Formula	Space group	Case	experimental value	Method	Remark	Result
rhombohedral CCsEr6I12	No. 148	-	-	HSE06	4f moments left out	magnetic moment 0.0 μB per atom
LN-type O3SnZn	-	-	-	r²SCAN	-	electronic permittivity 4.33; lowest optical vibration at Γ 111 cm⁻¹; highest vibration at Γ, with the longitudinal shift 704 cm⁻¹
orthorhombic AlGa2N3	No. 44	-	-	r2SCAN+D4	-	volume 11 Å³ per atom
monoclinic BaF5La	No. 15	-	-	a fit to the RPA's screening (on r2SCAN's bands)	-	inverse range of the screening 1.42 Å⁻¹
tetragonal Ba2Zn	No. 139	(001)-oriented surface	-	r2SCAN+rVV10	-	work function 2.7 eV
orthorhombic BaRh	No. 63	-	-	r2SCAN+rVV10	-	bulk modulus 42 GPa
tetragonal B2O4Pd	No. 122	(110)-oriented surface	-	r²SCAN	may be polar	surface energy 1.3 J/m²
orthorhombic AlAsCdSe	No. 29	-	-	TASK	-	calculated excess of the least direct gap over the band gap in TASK 0.00 eV
YCu2Si2	I4/mmm	-	-	r²SCAN	-	shear modulus 80 GPa; Young's modulus 198 GPa
VNi5Cu2	I4/mmm	-	-	r2SCAN, for the best-conducting or the mean polarisation	above a zero of ε1 at 0.53 eV that is too damped to count	energy of the lowest plasmon for the best-conducting or the mean polarisation 6.06 eV
ScNi2Si2	I4/mmm	-	-	r²SCAN	-	phonon-limited resistivity at 300 K 16 μΩ cm
monoclinic Al4Mo	No. 8	-	-	GGA-PBEsol	-	bulk modulus 118 GPa
monoclinic Ba5Br5Ge	No. 12	-	-	r²SCAN	-	spin polarisation of the current, negative for the minority spin 0.00 %; lowest plasma frequency of any direction 1.65 eV; highest plasma frequency of any direction 2.20 eV; resistivity times mean free path 57.3 10⁻¹⁶ Ω m²; resistivity times mean free path, along the best axis 45.7 10⁻¹⁶ Ω m²; resistivity times mean free path, along the worst axis 73.0 10⁻¹⁶ Ω m²
Y12Cu5Bi	Immm	-	-	r2SCAN, with independent particles	-	film's extinction coefficient k at 193 nm 1.45; film's refractive index n at 193 nm 1.16; thickness for an optical density of 3 at 193 nm 77 nm
trigonal Al2CS	No. 164	-	-	DD-r2SCANH	-	calculated band gap 4.1 eV
triclinic Al2Fe3Si3	No. 2	-	band gap 0.18 eV (polycrystal, Arrhenius plot of resistivity)	HSE06	-	calculated band gap 1.0 eV
vysotskite (PdS)	No. 84	-	-	Boltzmann equation in r2SCAN	-	share of the lattice thermal conductivity that is tunnelling between modes at 300 K by the Boltzmann equation in r2SCAN 0.71 %; ratio of the best direction's lattice thermal conductivity to the worst's at 300 K by the Boltzmann equation in r2SCAN 1.30; lattice thermal conductivity in its worst direction at 300 K by the Boltzmann equation in r2SCAN 18.15 W/(m K); mean width of the phonons, as a share of their frequency, at 300 K by the Boltzmann equation in r2SCAN 0.34 %; mean lattice thermal conductivity in r2SCAN at 300 K 21.8 W/(m K)
orthorhombic C2GaZr4	No. 63	-	-	r²SCAN	-	shear modulus 103 GPa; Young's modulus 254 GPa
Cu6MoO8	Pm-3	-	-	r²SCAN	-	formation energy -0.9 eV per atom
hexagonal BCLi	No. 194	-	-	r²SCAN	-	electron-phonon coupling λ with 0.05 holes per atom in r2SCAN 0.725; logarithmic mean energy of the phonons that couple with 0.05 holes per atom in r2SCAN 68.9 meV; superconducting temperature by anisotropic theory with 0.05 holes per atom in r2SCAN 76.2 K; superconducting temperature with 0.05 holes per atom in r2SCAN 29.3 K
tetragonal Ag2SiTe4Zn	No. 82	-	-	AMSET (on r2SCAN's bands)	-	mobility of electrons in the photodiode 942.6 cm²/(V s); mobility of holes in the photodiode 158.3 cm²/(V s)
Fe2P-type GePt2	-	-	-	r²SCAN	-	volume 15 Å³ per atom
cubic HfO8Sr6	No. 225	temperature: 300	-	HSE06	-	lattice thermal conductivity along c at 300 K by the Boltzmann equation in HSE06 4.51 W/(m K)
trigonal HfO6SbSc	No. 149	-	-	r²SCAN	-	formation energy -2.9 eV per atom